At the DFT (r2SCAN) level, a (11-20) slab of Mg2S3SeZn2 (P3m1, No. 156) (film 5.9 angstroms in thickness) shows a calculated smallest valence-to-conduction band gap at the same k-point of 3.180 eV.

In experiments on AlN (P63mc), the band gap is 6.1 eV (direct). At the PBE0@PBE level, wurtzite AlN (P63mc) shows a calculated smallest valence-to-conduction band gap at the same k-point of 6.172 eV.

At the HSE06@PBE level, a (001) slab of Na2S (Pnma, No. 62) (film 16.6 angstroms in thickness) shows a calculated smallest valence-to-conduction band gap at the same k-point of 2.906 eV.

As measured, GeSe (Pnma) has a smallest direct gap of 1.52 eV (nanostructure, 4 layers, diffuse reflectance). At the HSE06@PBE level, a sheet of alpha-GeSe (Pnma) (1 layer) shows a calculated smallest valence-to-conduction band gap at the same k-point of 1.519 eV.

Experiment gives InTe (P63/mmc) a band gap of 1.8 eV (film, 2 layers, scanning tunnelling spectroscopy). At the HSE06@PBE level, a 2D sheet of InTe (R3m, No. 160) (1 monolayer) shows a calculated smallest valence-to-conduction band gap at the same k-point of 2.276 eV.

At the DFT (r2SCAN) level, O4SiTi (Cmmm, No. 65) shows a calculated smallest valence-to-conduction band gap at the same k-point of 1.494 eV.

In the lab, bulk BPS4 (alloy, Ibam) shows a band gap of 3.3 eV (UV-vis-NIR spectroscopy). According to PW91, the (100) surface of BPS4 (I-4) (10.6 Å film) has a calculated smallest valence-to-conduction band gap at the same k-point of 2.304 eV.

At the HSE03 level, a 2D sheet of MoSSe (P-3m1, No. 164) (2L) shows a calculated smallest valence-to-conduction band gap at the same k-point of 2.021 eV.

In experiments on bulk NaCl (rock-salt, Fm-3m), the band gap is 8.5 eV (approximate). According to HSE06@PBE, the (110) surface of rock-salt NaCl (Fm-3m) (8.0 Å film) has a calculated smallest valence-to-conduction band gap at the same k-point of 5.586 eV.

According to HSE06+D3(BJ), a (110) slab of cubic BH4K (F-43m, No. 216) (film 11.9 angstroms in thickness) has a calculated smallest valence-to-conduction band gap at the same k-point of 6.384 eV.

At the DFT (r2SCAN) level, a sheet of ScGaS3 (P3m1) (1 layer) shows a calculated smallest valence-to-conduction band gap at the same k-point of 1.470 eV.

According to PBE0@PBE, a 2D sheet of Ga2In2SSe3 (Cm, No. 8) (1 monolayer) has a calculated smallest valence-to-conduction band gap at the same k-point of 3.308 eV.

At the DFT-PBEsol level, a (11-20) slab of AsSbSiZn (ca. 8 Å thick, in the ordered crystal's own setting, outermost As sites occupied by Bi) (remark: doubtful: the gap is so narrow that the bands may be crossed or inverted) shows a calculated smallest valence-to-conduction band gap at the same k-point of 0.352 eV.

At the DFT-PBE level, a (11-20) slab of CGeSi2 (P3m1, No. 156) (film 6.8 angstroms in thickness) shows a calculated smallest valence-to-conduction band gap at the same k-point of 0.158 eV.

According to HSE06@PBE, ordered Ge0.25Si0.75 (Imm2, No. 44) has a calculated smallest valence-to-conduction band gap at the same k-point of 1.133 eV.

According to B3LYP, a (10-10) slab of Al3AsIn3P3Sb2 (P31m, No. 157) (film 6.3 angstroms in thickness) has a calculated smallest valence-to-conduction band gap at the same k-point of 1.982 eV.

At the HSE06@PBE level, the (100) surface of GeSiO4 (P-421m) (8.7 Å film) shows a calculated smallest valence-to-conduction band gap at the same k-point of 4.605 eV.

At the hybrid DFT (HSE06) level, the (11-20) surface of InGaAlAs3 (P3m1) (8.3 Å film) shows a calculated smallest valence-to-conduction band gap at the same k-point of 1.850 eV.

At the SCAN level, P-AuBr shows a calculated smallest valence-to-conduction band gap at the same k-point of 1.686 eV.

Measurements on bulk CdF2 (Fm-3m) find a smallest direct gap of 8.7 eV. According to DFT-PBEsol, a (111) slab of fluorite CdF2 (film 12.7 angstroms in thickness) has a calculated smallest valence-to-conduction band gap at the same k-point of 3.202 eV.

At the PBE+D3(BJ) level, HfZrSn2S8 (Pm) shows a calculated smallest valence-to-conduction band gap at the same k-point of 1.153 eV.

At the revPBE+D3 level, the (100) surface of GaAl2Sb3 (Imm2) (8.7 Å film) shows a calculated smallest valence-to-conduction band gap at the same k-point of 0.876 eV.

According to PBE0@PBE, a sheet of BiSbSeTe2 (R3m) (2 layers) has a calculated smallest valence-to-conduction band gap at the same k-point of 1.174 eV.

In the lab, bulk W0.5Mo0.5Se2 (alloy, P63/mmc) shows a smallest direct gap of 1.6 eV (80 K, reflectance). At the PBE+D3(BJ) level, a 2D sheet of ordered W0.5Mo0.5Se2 (Pmmn, No. 59) (1 monolayer) shows a calculated smallest valence-to-conduction band gap at the same k-point of 1.520 eV.